Relaxed structures from a DFT study of Fe on Si's site in SiC (F-43m)

They can include metastable forms and reference structures, such as a clean host or a free molecule. Learned potentials proposed many of the starting structures, and made any amorphous part.

A periodic cell (C36FeSi35, charge -3, net moment 3 μB), relaxed in DD-RSH-CAM with forces of up to 0.16 eV/Å left:
72
Lattice="0 -4.3567 8.7134 8.7134 0 4.3567 -4.3567 8.7134 0" pbc="T T T"
C -1.085 3.267 1.088
C 1.194 1.184 1.198
Si 2.186 0.023 2.178
Si 0.034 2.184 2.173
Si -2.176 4.357 2.171
Si 2.187 4.361 2.185
Si 0 6.54 2.18
C 1.095 -1.088 3.268
C -1.079 1.1 3.258
C 3.293 1.086 3.293
C 1.094 3.295 3.285
C -1.089 5.446 3.268
C 3.262 5.455 3.272
C 1.084 7.623 3.274
Si 0.003 0.011 4.34
Si 6.542 2.178 4.33
Si 4.372 0.005 4.369
Si -2.167 2.176 4.352
Si 2.188 2.187 4.353
Si 0.004 4.357 4.362
Si 4.35 4.372 4.354
Si -2.184 6.535 4.359
Si 2.179 6.543 4.386
Fe 4.357 8.702 4.355
C 3.27 -1.092 5.447
C 1.097 1.091 5.441
C -1.074 3.267 5.426
C -3.27 5.442 5.444
C 5.443 5.446 5.448
C 5.456 1.09 5.454
C 3.267 3.274 5.453
C 1.068 5.433 5.45
C 3.165 7.524 5.557
Si -0.025 -2.178 6.534
Si 4.352 -2.182 6.545
Si 2.178 -0.004 6.536
Si 6.541 -0.019 6.538
Si -0.003 2.173 6.531
Si 4.364 2.179 6.532
Si -2.182 4.331 6.534
Si 2.172 4.36 6.542
Si 4.335 6.537 6.54
C -3.167 3.163 7.514
C 1.099 -1.098 7.622
C 5.425 -1.084 7.636
C -1.069 1.066 7.626
C 3.268 1.091 7.622
C 1.083 3.262 7.625
C 5.448 3.267 7.626
C -1.099 5.44 7.618
C 3.267 5.425 7.648
Si 2.176 -2.187 8.74
Si 6.524 -2.175 8.714
Si 0.01 -0.015 8.709
Si 4.36 0 8.717
Si -2.181 2.181 8.688
Si 2.178 2.179 8.717
Si 4.352 4.348 8.726
Si -0.02 4.357 8.706
C 5.417 -3.273 9.78
C 3.279 -1.065 9.8
C 7.63 -1.07 9.774
C 1.09 1.086 9.804
C 5.448 1.078 9.778
C -1.089 3.261 9.801
C 3.263 3.26 9.806
Si 4.354 -2.17 10.891
Si 6.536 0 10.883
Si 4.377 2.176 10.891
Si 2.169 4.379 10.893
C 7.518 -3.17 11.868
C 5.43 -1.065 11.983

A periodic cell (C36FeSi35, net moment 2 μB), relaxed in DD-RSH-CAM:
72
Lattice="0 -4.3567 8.7134 8.7134 0 4.3567 -4.3567 8.7134 0" pbc="T T T"
C -1.087 3.273 1.087
C 1.173 1.179 1.165
Si 2.188 -0.013 2.19
Si -0.012 2.196 2.192
Si -2.177 4.356 2.181
Si 2.178 4.358 2.183
Si 0.009 6.536 2.184
C 1.092 -1.093 3.269
C -1.091 1.094 3.26
C 3.275 1.09 3.276
C 1.092 3.278 3.277
C -1.085 5.446 3.266
C 3.264 5.443 3.275
C 1.102 7.626 3.272
Si 0.003 0.013 4.343
Si 6.537 2.19 4.35
Si 4.37 -0.001 4.36
Fe 8.635 -0.003 4.368
Si 2.181 2.182 4.359
Si -0.001 4.357 4.359
Si 4.354 4.36 4.362
Si -2.174 6.538 4.355
Si 2.178 6.525 4.378
C 3.273 -1.089 5.443
C 1.091 1.093 5.442
C 5.459 1.086 5.443
C -1.089 3.263 5.435
C 3.27 3.267 5.45
C -3.264 5.449 5.437
C 1.079 5.432 5.45
C 5.445 5.44 5.456
C 3.213 7.524 5.548
Si 4.359 -2.178 6.534
Si 0.004 -2.148 6.503
Si 2.184 0.007 6.529
Si 6.536 -0.018 6.543
Si -0.002 2.179 6.532
Si 4.364 2.176 6.532
Si -2.172 4.37 6.518
Si 2.177 4.353 6.544
Si 4.346 6.511 6.563
C -3.193 3.193 7.543
C 1.095 -1.08 7.614
C 5.428 -1.093 7.635
C -1.086 1.083 7.622
C 3.27 1.091 7.621
C 1.082 3.262 7.627
C 5.448 3.264 7.625
C -1.092 5.445 7.618
C 3.268 5.417 7.653
Si 2.189 -2.164 8.695
Si 6.534 -2.179 8.713
Si 0.007 0 8.712
Si 4.353 -0.002 8.71
Si -2.173 2.167 8.733
Si 2.178 2.177 8.712
Si 6.533 2.177 8.71
Si 4.358 4.344 8.723
Si -0.005 4.358 8.709
C 5.433 -3.267 9.795
C 3.27 -1.078 9.806
C 7.626 -1.063 9.774
C 1.091 1.089 9.804
C 5.444 1.085 9.795
C -1.087 3.265 9.805
C 3.265 3.258 9.806
Si 4.356 -2.176 10.892
Si 6.535 0.002 10.885
Si 4.338 2.159 10.88
Si 2.179 4.362 10.882
C 7.581 -3.165 11.876
C 5.438 -1.077 11.978

A periodic cell (C36FeSi35, net moment 4 μB), relaxed in DD-RSH-CAM:
72
Lattice="0 -4.3567 8.7134 8.7134 0 4.3567 -4.3567 8.7134 0" pbc="T T T"
C -1.094 3.275 1.087
C 1.175 1.181 1.171
Si 2.197 -0.03 2.194
Si -0.027 2.199 2.192
Si -2.183 4.36 2.18
Si 0.007 6.533 2.181
C 1.087 -1.094 3.269
C -1.095 1.092 3.263
C 3.274 1.09 3.272
C 1.096 3.276 3.272
C -1.089 5.447 3.266
C 3.266 5.449 3.273
C 1.094 7.625 3.271
Si -0.001 0.006 4.349
Si 6.523 2.193 4.349
Fe 4.349 8.703 4.35
Si 4.364 -0.004 4.362
Si 2.179 2.178 4.358
Si -0.002 4.357 4.355
Si 4.352 4.364 4.359
Si -2.179 6.531 4.36
Si 2.175 6.53 4.368
C 3.268 -1.091 5.445
C 1.091 1.089 5.44
C 5.444 1.092 5.445
C -1.079 3.265 5.43
C 3.266 3.268 5.445
C -3.268 5.444 5.446
C 1.085 5.437 5.445
C 5.444 5.444 5.448
C 3.212 7.567 5.522
Si -0.006 -2.165 6.52
Si 2.181 0.004 6.529
Si 6.524 -0.009 6.541
Si 0 2.174 6.532
Si 4.357 2.18 6.534
Si -2.172 4.343 6.523
Si 2.178 4.354 6.538
Si 0.002 6.533 6.534
Si 4.346 6.519 6.546
C 1.095 -1.087 7.616
C 5.43 -1.089 7.632
C -1.073 1.071 7.623
C 3.265 1.093 7.623
C -3.19 3.207 7.572
C 1.086 3.264 7.624
C 5.444 3.267 7.625
C -1.088 5.441 7.617
C 3.267 5.428 7.641
Si 2.198 -2.162 8.685
Si 6.533 -2.178 8.711
Si 0.008 -0.004 8.711
Si 4.354 0.002 8.71
Si -2.168 2.16 8.704
Si 2.179 2.181 8.716
Si 6.532 2.179 8.714
Si -0.002 4.354 8.709
Si 4.356 4.35 8.723
C 5.436 -3.267 9.796
C 3.272 -1.08 9.806
C 7.623 -1.075 9.783
C 1.092 1.088 9.803
C 5.442 1.083 9.797
C -1.085 3.259 9.799
C 3.268 3.265 9.813
Si 4.358 -2.176 10.891
Si 2.18 0.005 10.893
Si 6.535 0 10.889
Si 4.363 2.172 10.892
Si 2.177 4.365 10.893
C 7.571 -3.18 11.928
C 5.429 -1.074 11.98

A periodic cell (C36FeSi35, charge +1, net moment 3 μB), relaxed in DD-RSH-CAM:
72
Lattice="0 -4.3567 8.7134 8.7134 0 4.3567 -4.3567 8.7134 0" pbc="T T T"
C -1.092 3.268 1.091
C 1.167 1.161 1.16
Si 2.204 -0.028 2.201
Si -0.028 2.19 2.201
Si -2.184 4.36 2.183
Si 2.178 4.357 2.178
Si 0.002 6.526 2.177
C 1.091 -1.09 3.271
C -1.098 1.088 3.273
C 3.275 1.09 3.275
C 1.099 3.27 3.27
C -1.088 5.444 3.263
C 3.27 5.449 3.271
C 1.087 7.619 3.267
Si 0.001 4.356 4.35
Si 0.004 0.005 4.356
Si 4.359 -0.005 4.362
Si -2.181 2.182 4.36
Si 2.18 2.178 4.362
Si 6.511 2.191 4.387
Si 4.353 4.362 4.365
Si -2.17 6.534 4.354
Si 2.167 6.528 4.356
Fe 4.356 8.7 4.36
C 3.271 -1.093 5.445
C 1.091 1.088 5.444
C -1.076 3.266 5.429
C 3.267 3.268 5.447
C -3.261 5.445 5.437
C 1.09 5.44 5.443
C 5.443 5.452 5.447
C 5.437 1.087 5.453
C 3.205 7.598 5.509
Si 0.029 -2.162 6.509
Si 2.185 0.004 6.529
Si 0.003 2.179 6.53
Si 4.349 2.18 6.54
Si -2.152 4.36 6.507
Si 2.179 4.355 6.535
Si 0.007 6.536 6.532
Si 4.358 6.53 6.549
Si 6.511 -0.001 6.559
C 1.095 -1.089 7.62
C 5.429 -1.089 7.64
C -1.084 1.083 7.623
C 3.264 1.087 7.625
C -3.201 3.242 7.558
C 1.088 3.265 7.621
C 5.443 3.266 7.625
C -1.08 5.443 7.616
C 3.265 5.441 7.631
Si 2.205 -2.166 8.684
Si 6.534 -2.178 8.712
Si 0.004 -0.002 8.714
Si 4.349 0.001 8.714
Si -2.167 2.172 8.72
Si 2.175 2.174 8.707
Si 0.002 4.351 8.706
Si 4.358 4.354 8.713
C 5.439 -3.265 9.798
C 3.272 -1.085 9.812
C 7.619 -1.082 9.796
C 1.09 1.084 9.802
C 5.443 1.087 9.806
C -1.083 3.264 9.801
C 3.265 3.263 9.797
Si 4.358 -2.181 10.895
Si 6.535 0.002 10.896
Si 4.348 2.172 10.882
Si 2.157 4.328 10.87
C 7.552 -3.195 11.903
C 5.44 -1.085 11.981
